DFT results

PET-OMAD-S (machine-learned potential) gives NbMoAuAl5 (space group Pmm2) a volume of 15.4 Å³/atom.
r2SCAN+D3(BJ) predicts that VS2H (space group R3m) (+1% uniaxial strain along [1-100]) has a volume of 13.1 Å³/atom.
rVV10 predicts that C5H8F4N2O (space group C2/c) (+1.5% biaxial strain in the (001) plane) has a volume of 8.8 Å³/atom. When unstrained C5H8F4N2O (C2/c) is measured, the volume is 9.04 Å³/atom (93 K, diffraction).
rev-vdW-DF2 predicts that RbMnBi (space group P4/nmm) has a volume of 32.2 Å³/atom.
MS2 gives potassium tribromide (space group R-3m) a volume of 47.1 Å³/atom.
PET-MAD-S 1.6 (machine-learned potential) gives AlB2-type tantalum diboride (space group P6/mmm) (+3.6% uniaxial strain along [11-20]) a volume of 9.3 Å³/atom. In the lab, unstrained TaB2 (P6/mmm) shows a volume of 8.90 Å³/atom (diffraction).
rev-vdW-DF2 gives LaPt (space group P63/mmc) a volume of 26.9 Å³/atom.
GGA-PBEsol predicts that TaVSi6C8 (space group Pm) (+1.5% uniaxial strain along [100]) has a volume of 11.1 Å³/atom.
PET-OMAD-S+D3(BJ) (machine-learned potential) gives C2H8IN (space group C2/m) (at 1.5 GPa) (remark: doubtful: it relaxed to a cell whose proportions differ from the given one's by over 8%) a volume of 9.2 Å³/atom.
HSE predicts that La7YO12 (space group Pm) (+0.8% biaxial strain in the (001) plane) has a volume of 15.6 Å³/atom.
PET-OMAD-S (machine-learned potential) gives Sc5Pt4Li (space group P4/mmm) (-1.6% biaxial strain in the (001) plane) a volume of 17.6 Å³/atom.
SevenNet-0 (machine-learned potential) predicts that sodium antimony hexafluoride (space group Fm-3m) has a volume of 18.8 Å³/atom. When NaSbF6 (Fm-3m) is measured, the volume is 17.13 Å³/atom (diffraction).